When a (112̄0)-oriented surface of trigonal NaAg₂TlSe₂ in P3̄m1 (6.7 Å slab) is calculated with HISS+SOC, the theoretical minimum vertical band gap is 1.710 eV. We ran BEEF-vdW on a (010)-oriented surface of monoclinic K₂W₂O₇ in P2₁/c (13.7 Å slab) and found that its theoretical minimum vertical band gap is 3.179 eV. When the (010) surface of BeCuGaSe3 in Cm (7.7 Å film) is calculated with PBEsol+U, the theoretical minimum vertical band gap is 1.843 eV. When a (010)-oriented surface of monoclinic Cs₂SiH₂F₄ in C2/m (8.8 Å slab) is calculated with GGA-PBEsol, the theoretical minimum vertical band gap is 3.993 eV. We ran GGA-PBEsol on AgSnCl3 in R-3 and found that its theoretical minimum vertical band gap is 2.614 eV. When alpha-PbO2-type SnO₂ in Pbcn is calculated with vdW-DF-cx, the theoretical minimum vertical band gap is 1.492 eV. As measured, SnO2 (Pbcn) has a band gap of 3.74 eV (film, optical transmission). When a (110)-oriented surface of monoclinic TlInF₃ in C2/m (8.4 Å slab) is calculated with HSE, the theoretical minimum vertical band gap is 3.832 eV. When a (112̄0)-oriented surface of trigonal K₃Cl₂I in P3̄m1 (4.6 Å slab) is calculated with GGA-PBEsol, the theoretical minimum vertical band gap is 3.987 eV. We ran HSE on the (11-20) surface of KBaSb in P63/mmc (11.9 Å film) and found that its theoretical minimum vertical band gap is 0.628 eV. We ran HSE on a (112̄0)-oriented surface of trigonal GaAl₂BP₄ in P3m1 (9.2 Å slab) and found that its theoretical minimum vertical band gap is 1.873 eV. We ran r²SCAN+D3(BJ)-ATM on a (010)-oriented surface of monoclinic Y₄AlCl₅ in C2/m (7.5 Å slab) (remark: doubtful: the gap is so narrow that the bands may be crossed or inverted) and found that its theoretical minimum vertical band gap is 0.093 eV. We ran DFT-LDA on a (112̄0)-oriented surface of rhombohedral SrPbSe₂ in R3̄m (6.5 Å slab) and found that its theoretical minimum vertical band gap is 0.362 eV. When a 2D sheet of monoclinic Sb₆S₂Se₂Te₅ in C2/m (thickness of 2 layers) is calculated with HSE06+D3(BJ), the theoretical minimum vertical band gap is 0.881 eV. When the (001) surface of SiSn in P4322 (7.4 Å film, hydrogen-capped) is calculated with HSE, the theoretical minimum vertical band gap is 2.248 eV. When the (010) surface of Rb5H3Cl2 in C2/m (4.3 Å film) is calculated with HSE12s (remark: doubtful: the cells may differ in a second way, such as a distortion that only some of them made, so their differences needn't come from the stated change), the theoretical minimum vertical band gap is 3.715 eV. When a (101̄0) thin film of Cs₂CaCdI₆ (thickness: approx. 7 Å) is calculated with HSE, the theoretical minimum vertical band gap is 3.706 eV.